{"compound": "Ti2Fe2Ir2SnAl", "space_group": "P-4m2", "system": "-2% [110] uniaxial strain", "method": "r²SCAN", "lattice constant a [Å]": 4.205, "lattice constant c [Å]": 6.344, "density [g/cm³]": 10.92, "mean distance to the nearest neighbour [Å]": 2.610, "shortest distance from Fe to its first shell of neighbours [Å]": 2.600, "longest distance from Fe to its first shell of neighbours [Å]": 3.312}
{"compound": "V6Ni3Pt", "space_group": "Amm2", "system": "P = 12 GPa", "method": "r²SCAN", "lattice constant a [Å]": 3.579, "lattice constant c [Å]": 19.06, "density [g/cm³]": 9.438, "mean distance to the nearest neighbour [Å]": 2.498, "shortest distance from Pt to its first shell of neighbours [Å]": 2.500, "longest distance from Pt to its first shell of neighbours [Å]": 2.642}
{"compound": "YTlB2O6", "space_group": "R-3", "method": "HSE06", "lattice constant a [Å]": 4.963, "lattice constant c [Å]": 16.38, "density [g/cm³]": 5.856, "mean distance to the nearest neighbour [Å]": 1.554}
{"compound": "L10 FeNi", "space_group": "P4/mmm", "system": "-1.2% [001] uniaxial strain", "method": "PBEsol", "lattice constant a [Å]": 2.484, "lattice constant c [Å]": 3.482, "density [g/cm³]": 8.850, "mean distance to the nearest neighbour [Å]": 2.473, "shortest distance from Ni to its first shell of neighbours [Å]": 2.473, "longest distance from Ni to its first shell of neighbours [Å]": 2.484, "experiment": "unstrained FeNi (tetrataenite, P4/mmm): density = 8.275 g/cm³ (calculated from cell); unstrained FeNi (tetrataenite, tetraauricupride type, P4/mmm): a = 2.533, c = 3.582 Å (primitive tetragonal cell, Z=1)"}
{"compound": "TaNiB", "space_group": "Cmcm", "system": "P = 8 GPa", "method": "r²SCAN", "lattice constant a [Å]": 3.233, "lattice constant b [Å]": 13.10, "lattice constant c [Å]": 3.026, "density [g/cm³]": 12.98, "mean distance to the nearest neighbour [Å]": 2.119}
{"compound": "SbAlPAs", "space_group": "Cm", "method": "r²SCAN", "lattice constant a [Å]": 15.07, "lattice constant b [Å]": 3.964, "lattice constant c [Å]": 6.651, "density [g/cm³]": 4.346, "mean distance to the nearest neighbour [Å]": 2.465, "β of the conventional cell [°]": 101.6}
{"compound": "Ba3NiNb2O9", "space_group": "P-3m1", "system": "-1.5% [11-20] uniaxial strain", "method": "r²SCAN", "lattice constant a [Å]": 5.757, "lattice constant c [Å]": 7.098, "density [g/cm³]": 6.589, "mean distance to the nearest neighbour [Å]": 2.150, "shortest distance from Ba to its first shell of neighbours [Å]": 2.836, "longest distance from Ba to its first shell of neighbours [Å]": 2.906, "experiment": "unstrained Ba3NiNb2O9 (1:2 ordered hexagonal perovskite, P-3m1): a = 5.755, c = 7.067 Å, density = 6.554 g/cm³ (theoretical density from lattice parameters)"}
{"compound": "Sc4GeSe3", "space_group": "P2/c", "method": "r²SCAN", "lattice constant a [Å]": 6.739, "lattice constant b [Å]": 7.772, "lattice constant c [Å]": 6.712, "density [g/cm³]": 4.903, "mean distance to the nearest neighbour [Å]": 2.685, "β of the conventional cell [°]": 109.5}
{"compound": "MoP2", "space_group": "C2/m", "method": "r²SCAN", "lattice constant a [Å]": 8.479, "lattice constant b [Å]": 3.170, "lattice constant c [Å]": 7.491, "density [g/cm³]": 5.970, "mean distance to the nearest neighbour [Å]": 2.391, "β of the conventional cell [°]": 119.2, "experiment": "c = 7.472 Å (X-ray diffraction, on the paper's own axes)"}
{"compound": "Sr2RhZn", "space_group": "R3m", "method": "r²SCAN", "lattice constant a [Å]": 4.344, "lattice constant c [Å]": 23.88, "density [g/cm³]": 4.386, "mean distance to the nearest neighbour [Å]": 2.860, "shortest distance from Rh to another atom [Å]": 2.508}
{"compound": "RuCu2O5", "space_group": "I4mm", "system": "-1.6% biaxial strain in the (001) plane", "method": "rev-vdW-DF2", "lattice constant a [Å]": 5.338, "lattice constant c [Å]": 9.276, "density [g/cm³]": 3.873, "mean distance to the nearest neighbour [Å]": 1.845, "shortest distance from Cu to its first shell of neighbours [Å]": 1.909, "longest distance from Cu to its first shell of neighbours [Å]": 1.910}
{"compound": "double perovskite Ca3WO6", "system": "+0.5% isotropic strain within the (100) plane", "method": "HSE06", "lattice constant a [Å]": 5.535, "lattice constant b [Å]": 5.847, "lattice constant c [Å]": 9.782, "density [g/cm³]": 5.103, "mean distance to the nearest neighbour [Å]": 2.040, "shortest distance from W to its first shell of neighbours [Å]": 1.912, "experiment": "Ca3WO6 (P21/c): a = 5.54, b = 5.79 Å (powder XRD, on the paper's own axes)"}
{"compound": "Sc4CoAu2Ga", "space_group": "R-3m", "method": "r²SCAN", "lattice constant a [Å]": 4.701, "lattice constant c [Å]": 22.84, "density [g/cm³]": 8.006, "mean distance to the nearest neighbour [Å]": 2.790}
{"compound": "Ba6Bi3N2", "space_group": "I4/mmm", "method": "r²SCAN", "lattice constant a [Å]": 5.380, "lattice constant c [Å]": 28.69, "density [g/cm³]": 5.915, "mean distance to the nearest neighbour [Å]": 2.911, "shortest distance from Bi to its first shell of neighbours [Å]": 3.644, "longest distance from Bi to its first shell of neighbours [Å]": 4.278}
{"compound": "Ga5N4P", "space_group": "I-4m2", "system": "+1% isotropic strain within the (001) plane", "method": "r²SCAN", "lattice constant a [Å]": 3.368, "lattice constant c [Å]": 22.97, "density [g/cm³]": 5.551, "mean distance to the nearest neighbour [Å]": 2.016, "shortest distance from P to its first shell of neighbours [Å]": 2.257, "longest distance from P to its first shell of neighbours [Å]": 2.257}
{"compound": "Zr6CrSb2", "space_group": "P-62m", "system": "-1.5% [1-100] uniaxial strain", "method": "r²SCAN", "lattice constant a [Å]": 7.717, "lattice constant c [Å]": 3.706, "density [g/cm³]": 7.238, "mean distance to the nearest neighbour [Å]": 2.830, "shortest distance from Cr to its first shell of neighbours [Å]": 2.591, "longest distance from Cr to its first shell of neighbours [Å]": 2.645}